Calculated properties

When the AuCuSn2 (10-10) surface (space group P-3m1, #164) (slab thickness = 7.3 Å) is calculated with PBE+D3, the electron work function is 4.15 eV. When the CoFe (110) surface (space group Cmme, #67) (slab thickness = 9.1 Å) is calculated with DFT (r2SCAN), the electron work function is 4.31 eV. We ran DFT-PBE on the RuNi7Si4 (100) surface (space group C2/m, #12) (slab thickness = 15.2 Å) and found that its electron work function is 4.35 eV. When the NiGe (010) surface (space group Pmmn, #59) (slab thickness = 8.4 Å) is calculated with DFT-PBE, the electron work function is 4.64 eV. When the Rh2Al9 (001) surface (space group P21/c, #14) (slab thickness = 13.0 Å) is calculated with DFT (LDA), the electron work function is 4.32 eV. When a 2D sheet of HfTaSe2Te2 (space group Pm, #6) (number of layers: 1) is calculated with DFT (LDA) (remark: doubtful), the electron work function is 5.06 eV. We ran DFT (LDA) on the oP10-FeB4 (001) surface (slab thickness = 4.5 Å) (remark: doubtful) and found that its electron work function is 5.64 eV. We ran rev-vdW-DF2 on the ThCr2Si2-type BaRh2As2 (101) surface (slab thickness = 11.5 Å) and found that its electron work function is 4.08 eV. When the (110) surface of zinc-blende GaSb (space group F-43m) (6.5 Å film) is calculated with DFT-PBE, the electron work function is 4.45 eV. When it is measured, the work function is 4.76 eV (single crystal, (110) face, p-type). When the W2Re (001) surface (space group Fmmm, #69) (slab thickness = 13.2 Å) is calculated with revPBE, the electron work function is 4.51 eV. When a sheet of TaSnSe4 (space group P2/m) (3 layers) is calculated with DFT (r2SCAN), the electron work function is 5.40 eV. When the L12 Fe3Pt (111) surface (slab thickness = 8.5 Å) is calculated with DFT-PBEsol, the electron work function is 5.02 eV. When the SnP (11-20) surface (space group P-3m1, #164) (slab thickness = 6.2 Å) is calculated with DFT (LDA), the electron work function is 4.60 eV. When the MnSnGe (100) surface (space group P4/nmm, #129) (slab thickness = 10.8 Å) is calculated with DFT (LDA) (remark: not the ground state), the electron work function is 4.61 eV. When a 2D sheet of CoPd5I2 (space group I4/mmm, #139) (number of layers: 1) is calculated with DFT (LDA), the electron work function is 4.59 eV. When the CSi3 (11-20) surface (space group P3m1, #156) (slab thickness = 10.1 Å) is calculated with DFT (LDA), the electron work function is 4.81 eV. When the GdScSi2 (010) surface (space group Amm2, #38) (slab thickness = 6.3 Å) is calculated with DFT-PBE, the electron work function is 3.62 eV. When the face-centered cubic Ru (111) surface (slab thickness = 8.8 Å) is calculated with DFT (LDA), the electron work function is 5.30 eV. In the lab, Ru (hcp, P63/mmc) shows a work function of 4.52 eV (photoelectric). We ran DFT-PBEsol on the TiSi (010) surface (space group Cmmm, #65) (slab thickness = 12.3 Å) and found that its electron work function is 3.64 eV. When the B2 NiAl (110) surface (space group Pm-3m, #221) (slab thickness = 8.1 Å) is calculated with DFT-PBEsol, the electron work function is 4.84 eV. In experiments on it, the work function is 4.81 eV (CsCl structure (B2), (110) face, photoemission low-energy cutoff). When the (110) surface of zinc-blende HfC (space group F-43m) (5.3 Å film) is calculated with DFT-PBEsol, the electron work function is 3.45 eV. Experiment gives HfC (Fm-3m) a work function of 4.63 eV. When the CoPd (11-20) surface (space group R-3m, #166) (slab thickness = 5.3 Å) is calculated with DFT-PBEsol, the electron work function is 4.63 eV. When the (11-20) surface of AlCu (space group P-6m2) (6.9 Å film) is calculated with DFT-PBEsol, the electron work function is 4.19 eV. We ran r2SCAN+D4 on a 2D sheet of CuTe and found that its electron work function is 4.71 eV.